Simulation summary

Calculations on BaCCuF2O3 (P63/m) with r2SCAN+U yield a saturation magnetisation μ_0M_s of 0.12 T.

Calculations on AuCu2Sc6 (Immm) with r2SCAN yield a saturation magnetisation μ_0M_s of 0.038 T and a spin polarisation at the Fermi level of 1 %.

Calculations on CrNi14Zn (P4/mmm) with r2SCAN yield a saturation magnetisation μ_0M_s of 0.38 T and a spin polarisation at the Fermi level of -67 %.

Calculations on Br6MnRbTl (P-31c) with r2SCAN+U+rVV10 yield a saturation magnetisation μ_0M_s of 0.11 T.

With r2SCAN, we obtain for Cu3Pd8 (C2/m) a saturation magnetisation μ_0M_s of 0.10 T and a spin polarisation at the Fermi level of -45 %.

Calculations on Cs2PaSc2Se6 (C2/m) with r2SCAN+rVV10 yield a saturation magnetisation μ_0M_s of 0.033 T.

With r2SCAN, we obtain for MnRh3Sc2 (P-3m1) a saturation magnetisation μ_0M_s of 0.57 T and a spin polarisation at the Fermi level of 6 %.

With r2SCAN+U, we obtain for Cr4K8Li3O16 (P1) a saturation magnetisation μ_0M_s of 0.071 T and a spin polarisation at the Fermi level of 100 %.

Calculations on IrMn3Te8 (R-3m) with r2SCAN+rVV10 yield a saturation magnetisation μ_0M_s of 0.32 T and a spin polarisation at the Fermi level of 46 %.

With r2SCAN+U, we obtain for Br8CeInK2 (P2/m) a saturation magnetisation μ_0M_s of 0.026 T.

Calculations on MgSc4 (I4/m) with r2SCAN yield a saturation magnetisation μ_0M_s of 0.29 T and a spin polarisation at the Fermi level of 4 %.

Calculations on MgZr3Fe8 (R3m) with r2SCAN yield a saturation magnetisation μ_0M_s of 0.96 T and a spin polarisation at the Fermi level of -8 %.

With r2SCAN, we obtain for FeNi4Zn (C2/m) a saturation magnetisation μ_0M_s of 0.86 T and a spin polarisation at the Fermi level of -61 %.

With r2SCAN+U, we obtain for F9KTi3 (C2) a saturation magnetisation μ_0M_s of 0.23 T and a spin polarisation at the Fermi level of 100 %.

Calculations on FeMnSe4 (C2/m) with r2SCAN+rVV10 yield a saturation magnetisation μ_0M_s of 0.30 T and a spin polarisation at the Fermi level of 54 %.

With r2SCAN+U, we obtain for Be2Cl8CsU (R-3) a saturation magnetisation μ_0M_s of 0.11 T.

With r2SCAN+U+rVV10, we obtain for TlMnCrI6 (P312) a saturation magnetisation μ_0M_s of 0.27 T.

With r2SCAN+U, we obtain for CrMo2O8Rb (P-3) a saturation magnetisation μ_0M_s of 0.17 T.

Calculations on GdNpO6Ra2 (Fm-3m) with r2SCAN+U yield a saturation magnetisation μ_0M_s of 0.61 T.

With r2SCAN+rVV10, we obtain for NpPuTe6 (Amm2) a saturation magnetisation μ_0M_s of 0.41 T and a spin polarisation at the Fermi level of 37 %.

Calculations on La5Zn3 (P4/mmm) with r2SCAN yield a saturation magnetisation μ_0M_s of 0.072 T and a spin polarisation at the Fermi level of 22 %.

Calculations on AgMnBr6 (C2/m) with r2SCAN+U+rVV10 yield a saturation magnetisation μ_0M_s of 0.20 T and a spin polarisation at the Fermi level of 51 %.

With r2SCAN, we obtain for CsRb2ZnF6 (P21/c) a saturation magnetisation μ_0M_s of 0.060 T and a spin polarisation at the Fermi level of -100 %.

Calculations on Rb3(O2)F2 (Immm) with r2SCAN yield a saturation magnetisation μ_0M_s of 0.077 T.

With r2SCAN+U, we obtain for BaCaF7V (P21/c) a saturation magnetisation μ_0M_s of 0.16 T.

Calculations on IrMgNi2O6 (R3) with r2SCAN+U yield a saturation magnetisation μ_0M_s of 0.11 T.

Calculations on Nb4VB6 (Cmmm) with r2SCAN yield a saturation magnetisation μ_0M_s of 0.007 T and a spin polarisation at the Fermi level of 1 %.

With r2SCAN+U, we obtain for B4CoF3KO6 (P21/c) a saturation magnetisation μ_0M_s of 0.23 T.

With r2SCAN+rVV10, we obtain for MnSbSe3 (Pnma) a saturation magnetisation μ_0M_s of 0.39 T and a spin polarisation at the Fermi level of 100 %.

Calculations on Fe2MnAl (P4mm) with r2SCAN yield a saturation magnetisation μ_0M_s of 1.89 T and a spin polarisation at the Fermi level of -46 %. Measurements on Fe2MnAl (Fm-3m) find a saturation moment per atom of 0.395 μB (magnetization).

Calculations on Ag2AlSnTe4 (I-4) with r2SCAN+rVV10 yield a saturation magnetisation μ_0M_s of 0.011 T and a spin polarisation at the Fermi level of -5 %.

With r2SCAN, we obtain for Fe3Co4Al (P4/mmm) a saturation magnetisation μ_0M_s of 1.90 T and a spin polarisation at the Fermi level of 74 %.